DFT results

formula & space group & case & functional & remark & result & experiment \\
\hline
MgAu$_{8}$Al$_{2}$ & C2/m, #12 & (110) slab, thickness t = 7.7 Å & WC & - & work function 4.9 eV & - \\
Lu$_{3}$ScIn$_{2}$F$_{14}$ & Imm2, #44 & - & DFT (PBEsol) & - & formation energy -3.5 eV/atom & - \\
MoSi$_{3}$C$_{4}$ & Cm, #8 & (010) slab, thickness t = 6.1 Å & DFT (PBEsol) & - & surface energy 2.2 J/m2 & - \\
stannite Cu$_{2}$HgGeS$_{4}$ & - & substitutional Ti impurity at the Hg site ($\mathrm{Ti_{Hg}}$), 1/5 substitution & r2SCAN meta-GGA & - & lattice constant a 5.484 Å; lattice constant c 10.52 Å; mean distance from the doped site to its 4 nearest neighbours 2.348 Å; change in volume per atom -0.610 % & - \\
La8As5P & I-4 & - & LAK & - & density of states within about 0.4 eV of the Fermi level 0.832 states/eV per atom & - \\
Sc$_{2}$Zn$_{2}$Sn & P4/mbm, #127 & (100) slab, thickness t = 6.8 Å & PET-MAD-S 1.6 (machine-learned potential) & - & surface energy 1.3 J/m2 & - \\
Bi$_{2}$S$_{2}$Te & R3m, #160 & 2D slab, 1-layer & r2SCAN+D3(BJ) & doubtful & electron affinity 5.2 eV & - \\
GaAl$_{6}$P$_{7}$ & R3, #146 & substitutional In impurity at the Al site ($\mathrm{In_{Al}}$) (site 2 of 2), 1/12 substitution & HSE06 hybrid DFT & - & theoretical widest gap near the Fermi level 2.307 eV; theoretical gap between filled and empty levels 2.307 eV & - \\
MgLa3Bi5 & P63/mcm & Ge substituting for Bi (8-fold site), 1 in 20 & r2SCAN meta-GGA & - & lattice constant a 9.804 Å; lattice constant c 6.583 Å; mean distance from the doped site to its 8 nearest neighbours 3.328 Å; change in volume per atom -1.131 % & - \\
Sc$_{9}$Hf$_{6}$As$_{2}$N$_{10}$ & Cm, #8 & dopants close together & BEEF-vdW & doubtful: it includes the strain energy of another functional's geometry & interaction energy of the pair (negative for attraction) -1.419 eV & - \\
Mg$_{3}$Y$_{3}$CuZn$_{2}$ & P$\bar{6}$2m, #189 & (10$\bar{1}$0) slab, thickness t = 6.4 Å & r2SCAN meta-GGA & - & density of states within about 0.2 eV of the Fermi level 1.032 states/eV per atom & - \\
D024 TiPd$_{3}$ & - & substitutional Bi impurity at the Ti site ($\mathrm{Bi_{Ti}}$) (site 2 of 2), 1/12 substitution & HSEsol & - & density of states within about 0.4 eV of the Fermi level 0.278 states/eV per atom & - \\
Rb$_{4}$AuI$_{2}$Cl & P2/m, #10 & neutral antisite I on the Cl sublattice ($\mathrm{I_{Cl}}$), 32-atom host supercell & HSE06 hybrid DFT & - & mean outward shift of the defect site's first shell of neighbours 0.185 Å; largest shift of a host atom 0.196 Å & - \\
Hf$_{5}$TiMo$_{2}$N$_{8}$ & P2/m, #10 & - & r2SCAN meta-GGA & - & theoretical band gap 0.0 eV & - \\
Nb4W3Mo4 & C2/m & (110) surface, 13.3 Å film & r2SCAN+SOC & - & density of states within about 0.2 eV of the Fermi level 0.668 states/eV per atom & - \\
ScAlGe & Cmcm & (010) surface, 19.6 Å film & DFT (PBEsol) & - & work function 3.0 eV & - \\
PbSnSe$_{2}$ & R$\bar{3}$m, #166 & (11$\bar{2}$0) slab, thickness t = 10.6 Å & DFT (PBEsol) & - & surface energy 0.5 J/m2 & - \\
Sr2MgZn & Fm-3m & (110) surface, 8.4 Å film & DFT (PBEsol) & - & surface energy 0.6 J/m2 & - \\
Sn$_{2}$Se$_{3}$ & Cc, #9 & neutral Sn vacancy ($\mathrm{V_{Sn}}$) (4-fold site), 30-atom host supercell & HSE06 hybrid DFT & - & theoretical widest gap near the Fermi level 1.062 eV; theoretical gap between filled and empty levels 1.062 eV & - \\
Pt4Cu3Al & C2/m & (100) surface, 9.9 Å film & vdW-DF3-opt1 & - & work function 5.3 eV & - \\
MgAl$_{2}$O$_{4}$ spinel & - & substitutional Te impurity at the Mg site ($\mathrm{Te_{Mg}}$), 1/8 substitution & r2SCAN+D3(BJ) & doubtful: it includes the strain energy of another functional's geometry & substitution energy 9.7 eV & - \\
Ru$_{4}$Co$_{5}$ & I4/mmm, #139 & - & HSE06 hybrid DFT & - & magnetic moment 1.5 μB/atom & - \\
Nb$_{2}$MnPd & P4/mmm, #123 & (110) slab, thickness t = 6.1 Å & BLYP & doubtful & density of states within about 0.2 eV of the Fermi level 0.606 states/eV per atom & - \\
YVOSe$_{2}$ & C2/m, #12 & substitutional Ca impurity at the Y site ($\mathrm{Ca_{Y}}$), 1/6 substitution & DFT (PBEsol) & - & density of states within about 0.4 eV of the Fermi level 0.577 states/eV per atom; spin polarisation near the Fermi level 91.31 %; net spin moment of the cell 11.11 μB; largest spin moment on one atom 1.758 μB & - \\
CsLaTe$_{2}$ & R$\bar{3}$m, #166 & neutral La vacancy ($\mathrm{V_{La}}$), 28-atom host supercell & r2SCAN meta-GGA & - & net spin moment of the cell 3 μB; largest spin moment on one atom 0.347 μB & - \\
GdOs$_{2}$Si$_{2}$ & I4/mmm, #139 & (100) slab, thickness t = 8.3 Å & DFT (PBEsol) & - & magnetic moment 1.4 μB/atom & - \\
MnPdCo$_{3}$Ni$_{3}$ & Pm, #6 & - & r2SCAN meta-GGA & - & density of states within about 0.4 eV of the Fermi level 0.829 states/eV per atom; spin polarisation near the Fermi level -66.05 %; largest spin moment on one atom 3.668 μB; energy of mixing from MnPdNi6 and MnPdCo6 in the P-6m2 structure -10.67 meV/atom & - \\
La$_{3}$Y$_{5}$Bi$_{4}$As$_{2}$Te$_{2}$ & Cm, #8 & - & MACE-MPA-0 (machine-learned potential) & - & volume 31 Å³/atom & - \\
BaZnIn$_{3}$ & I4mm, #107 & (100) slab, thickness t = 4.7 Å & SCAN+rVV10 & doubtful: it includes the strain energy of another functional's geometry & surface energy 0.8 J/m2 & - \\
RbVBr$_{3}$ & P6$_{3}$/mmc, #194 & - & r2SCAN meta-GGA & - & lattice constant a 7.454 Å; lattice constant c 6.451 Å; density 4.024 g/cm³; mean distance to the nearest neighbour 2.861 Å; shortest distance between two atoms 2.644 Å & a = 7.408, c = 6.28 Å (diffraction) \\
Ir$_{4}$Ni$_{5}$ & I4/mmm, #139 & (110) slab, thickness t = 16.5 Å & r2SCAN+rVV10 & - & surface energy 3.1 J/m2 & - \\
Sr$_{4}$ZnCdO$_{6}$ & C2/m, #12 & - & mBEEF & doubtful: the cell and its end members may not have kept one structure & energy of mixing from Sr2ZnO3 and Sr2CdO3 in the Immm structure -1.409 meV/atom & - \\